r²SCAN+rVV10 gives MnPtSe3S (Pm) a volume per atom of 20.8 Å³/atom.

DFT (LDA) gives CoSe (R3̄m, rhombohedral) a volume per atom of 17.3 Å³/atom. When CoSe (P63/mmc) is measured, the volume is 15.12 Å³/atom (diffraction).

DFT-r2SCAN predicts that TiRh2Si (I4/mmm) has a volume per atom of 13.6 Å³/atom.

PET-OMat-S (machine-learned potential) predicts that rock-salt SnAs (Fm-3m) has a volume per atom of 24.3 Å³/atom.

MACE-MPA-0 (machine-learned potential) gives Co7Ag (Cm) a volume per atom of 11.8 Å³/atom.

DFT-r2SCAN predicts that CsNa₂I₃ (C2/m, monoclinic) has a volume per atom of 40.7 Å³/atom.

DFT-PBEsol gives YMn2Ge2 (I4/mmm) a volume per atom of 16.1 Å³/atom.

DFT-PBEsol gives Ru2Ni2Cu3 (R3m) a volume per atom of 11.8 Å³/atom.

PET-OMat-S (machine-learned potential) gives BaCaZnP₂ (Cmc2₁, orthorhombic) a volume per atom of 25.3 Å³/atom.

rev-vdW-DF2 gives PtPdSe₂S₂ (C2/m, monoclinic) a volume per atom of 21.2 Å³/atom.

DFT-r2SCAN predicts that Y₂S₃ (Pnma, orthorhombic) has a volume per atom of 21.6 Å³/atom. In the lab, Y2S3 (P21/m) shows a volume of 23.57 Å³/atom (293 K, diffraction).

HSE12 gives ZrNb₃Ta₂Au₄ (Amm2, orthorhombic) a volume per atom of 17.9 Å³/atom.

DFT-PBEsol predicts that MgTi₂C (R3m, rhombohedral) has a volume per atom of 15.1 Å³/atom.

MACE-MPA-0+D3(BJ) (machine-learned potential) predicts that BaWN₃ (C2/m, monoclinic) has a volume per atom of 16.6 Å³/atom.

PET-MAD-S 1.6 (machine-learned potential) gives Ta3W5 (Im-3m) a volume per atom of 16.6 Å³/atom.

DFT-HSE06 gives AgZnGaTe₃ (P1, triclinic) a volume per atom of 30.3 Å³/atom.